Calculated properties

[r²SCAN] Au3Ag2In3 (P63/mcm), substitutional Ni impurity at the Ag site, 1 in 8: cell parameter a = 8.061 angstrom, c-axis lattice parameter = 5.749 angstrom, average distance from the dopant site to its 14 nearest neighbors = 3.018 angstrom, ΔV_atom/V_atom = -1.571 %
[HSE06] Y2Ir3Zn (R-3m), neutral O interstitial, 24-atom cell, from the pure elements (remark: doubtful: it includes the strain energy of another functional's geometry): ΔEf = -1.7 eV
[SCAN+rVV10] ordered Hf0.5Ti0.5SSe (C2/m), 2D sheet, 4 layers: ionization energy = 5.8 eV
[r²SCAN] Au5Sn (R32): ΔEf = 0.0 eV/atom [experiment: formation enthalpy = -34.8 kJ/mol (ζ′, hcp)]
[r²SCAN] BaCa2As2O8 (R-3), neutral O vacancy (2-fold site), 26-atom cell, from the pure elements: ΔEf = 2.8 eV
[PBEsol+DMFT] Ta2MoGa (P4/mmm): highest long-lived on-site d-electron moment in the paramagnetic (PM) phase = 0.042 μB, largest instantaneous d-shell moment m_inst = 1.661 μB
[HSE06] Ir3Co4Pt (P4mm), (110) face, 5.6 Å film: computed band gap = 0.0 eV
[r2SCAN+D3(BJ)-ATM] Cu2SnSSe2 (Cmc21): volume per atom = 22 A^3/atom
[HSE06] Zr2NiZn3 (P63/mmc), (10-10) face, 4.4 Å film: computed band gap = 0.0 eV
[SevenNet-0 (machine-learned potential)] ordered Ge0.0625Si0.9375 (Amm2), neutral missing Si atom (site 3 of 11), 32-atom cell, Si-rich: ΔEf = 2.3 eV
[PBEsol+DMFT] Mn2Au3Al (P4mm), substitutional Ag impurity at the Au site (next to 4 Al, 1 Au and 5 Mn), 1 in 12: highest long-lived on-site d-electron moment in the paramagnetic (PM) phase = 3.862 μB, largest instantaneous d-shell moment m_inst = 3.946 μB
[HISS] A-type Y2O3 (P-3m1): computed smallest valence-to-conduction band gap at the same k-point = 6.974 eV [experiment: Y2O3 (cubic, Ia-3): band gap = 5.6 eV]
[HSE06] B2 ScZn (Pm-3m), (110) surface, 11.7 Å film (remark: doubtful: it includes the strain energy of another functional's geometry): surface energy γ = 1.5 J/m2
[HSE06] LaPtGe2 (P21/m), neutral Ge vacancy (4-fold site), 32-atom cell, from the pure elements (remark: doubtful: it includes the strain energy of another functional's geometry): ΔEf = 1.6 eV
[TM] AgMnTiS4 (Imma), In substituting for Ti, 1 in 4 (remark: doubtful: it includes the strain energy of another functional's geometry): substitution energy = 2.4 eV
[PBEsol] ordered CuTa0.5Nb1.5Sb3 (Fmm2): volume per atom = 19 A^3/atom
[optB88-vdW] alpha-vanadium pentoxide, substitutional Zr impurity at the vanadium site, 1 in 8 (remark: doubtful): computed maximum bandgap in the neighbourhood of the Fermi energy = 0.728 eV [experiment: undoped V2O5 (orthorhombic layered (Pmmn)): optical gap = 2.3 eV (single crystal, 300 K, transmission EELS)]
[PBEsol] Ta2V2N3 (Fmmm): volume per atom = 11 A^3/atom
[PBEsol] cubic tin dioxide (Pa-3), substitutional Zn impurity at the Sn site, 1 in 16: computed maximum bandgap in the neighbourhood of the Fermi energy = 0.801 eV, computed gap between the highest occupied and lowest unoccupied levels = 0.000 eV [experiment: SnO2 (P42/mnm): band gap = 3.6 eV (n-type)]
[r²SCAN] SrAu3Zn2 (P6/mmm), Li substituting for Zn, 16.7% Li: cell parameter a = 5.818 angstrom, c-axis lattice parameter = 4.101 angstrom, average distance from the dopant site to its 6 nearest neighbors = 2.661 angstrom, ΔV_atom/V_atom = -0.291 %
[HSE06+D3] ordered Al0.125In0.625Ga0.25Te0.5Se0.5 (Pm): mixing energy relative to In3GaTe2Se2 and Al3GaTe2Se2 in the R3m structure = -2.147 meV/atom
[LDA] Sc4CdGa11 (P4/mmm), middle pair (remark: doubtful: it includes the strain energy of another functional's geometry): pair binding energy (negative = bound) = 0.015 eV
[r²SCAN] α-germanium telluride, substitutional Co impurity at the Ge site, 1 in 16 (remark: doubtful): substitution energy = 0.8 eV
[MS2] Ni2Al3 (I4/mmm): computed band gap = 0.0 eV